CuI (No. 156), freestanding sheet, 1L nanosheet | DFT-LDA | directional harmonic mean hole mass ⟨1/m$_h$*⟩⁻¹ 0.593 m₀
Ge$_3$Si$_3$N$_8$ (No. 5), B substitutional on Ge (BGe) (site 1 of 2), sublattice concentration 1/6 | DFT (PBE) | substitution energy E$_{sub}$ -0.2 eV
Sn$_3$SiO$_8$ (No. 10) | DFT (PBE) | incompressibility 192 GPa
B$_3$N$_2$P (No. 8) | DFT (PBE) | calculated largest spacing between adjacent energy levels near the Fermi level 1.072 eV | calculated electronic gap between occupied and empty levels 1.072 eV
Al3PAs2 (P3m1) | PBE0+D3(BJ) | calculated largest spacing between adjacent energy levels near the Fermi level 2.854 eV | calculated electronic gap between occupied and empty levels 2.854 eV
wurtzite CdSe (10$\bar{1}$0) (No. 186), t$_{film}$ = 3.8 Å | DFT (PBE) | IP 5.6 eV [measured: CdSe (P63mc): ionisation energy = 6.6 eV (photoemission threshold)]
MgZn$_2$O$_3$ (No. 8), Cu substitutional on Zn (CuZn) (site 2 of 4), sublattice concentration 1/12 | DFT (PBEsol) | total magnetization of the cell 0.999 Bohr magnetons | maximum site-projected spin moment 0.580 Bohr magnetons
HfZrN2 (R-3m), Mo substituting for Zr, 1 in 7 | DFT (PBEsol) | substitution energy E$_{sub}$ 3.1 eV
TaVO$_5$ (010) (No. 11), t$_{film}$ = 7.4 Å | vdW-DF-cx | electron affinity (EA) 4.8 eV
gray selenium (Se) | PBE+D3(BJ) | unit cell dimension a 4.059 Å | lattice parameter c 5.137 Å [measured: a = 4.366, c = 4.954 Å (powder, X-ray diffraction reference card)]
In$_2$GaAlO$_6$ (No. 146) | HSE06@PBE | calculated largest spacing between adjacent energy levels near the Fermi level 3.449 eV | calculated electronic gap between occupied and empty levels 3.449 eV
TaNb3O10 (P1) | DFT (PBEsol) | mean bond length at the Ta site for 6-fold coordination 1.998 Å
monoclinic GaAlO$_3$ (001), t$_{film}$ = 5.6 Å | DFT (PBE) | average nearest-neighbor distance ⟨d$_{NN}$⟩ 1.888 Å | film thickness measured between the outermost atomic centers 4.140 Å | minimum nearest-neighbour distance 1.872 Å
HInO$_2$ (No. 31), P substitutional on O (PO) (4-fold site), sublattice concentration 1/16 | DFT (PBE) | unit cell dimension a 3.396 Å | cell parameter along the b axis 4.772 Å | lattice parameter c 5.519 Å | change in cell volume per atom 7.255 %
HfTiSi$_4$ (No. 22) | DFT (PBEsol) | unit cell dimension a 4.890 Å | cell parameter along the b axis 8.376 Å | lattice parameter c 8.683 Å
PdTaNbS$_6$ (No. 8) | DFT-LDA | cell volume per atom 18 A^3/atom
YCuAs2 (P4/nmm) | DFT-LDA | N(E) within ~0.2 eV of E$_F$ 0.252 states/eV per atom
TiO$_2$(B) (No. 12), (001) facet, t$_{film}$ = 18.8 Å | DFT (PBEsol) | average nearest-neighbor distance ⟨d$_{NN}$⟩ 1.852 Å | film thickness measured between the outermost atomic centers 17.14 Å | minimum nearest-neighbour distance 1.765 Å
Li6CoCl8 (I4/mmm) | DFT (PBE) (remark: doubtful) | N(E) within ~0.4 eV of E$_F$ 0.257 states/eV per atom | degree of spin polarisation around E$_F$ -99.38 %
cuprite-type Au$_2$O, neutral interstitial Au (Au$_{\mathrm{i}}$), cell size N$_{atoms}$ = 24 | DFT-LDA | calculated electronic gap between occupied and empty levels 0.000 eV
InGa$_4$AlN$_6$ (No. 8), neutral Ga vacancy (VGa) (site 4 of 4), vs. pure elements, 36 atoms/cell | DFT-LDA | E$_{form}$ 7.9 eV
Zr$_2$ScRu$_3$P$_3$ (No. 38) | rSCAN | N(E) within ~0.4 eV of E$_F$ 0.483 states/eV per atom
GeSe, neutral Se vacancy in a sheet, 36-atom cell | DFT (PBEsol) | electron affinity (EA) 3.8 eV
Mn$_2$P$_2$S$_3$Te$_3$ (No. 8), freestanding sheet, 1L nanosheet | rev-vdW-DF2 | energy of cleavage 0.3 J/m^2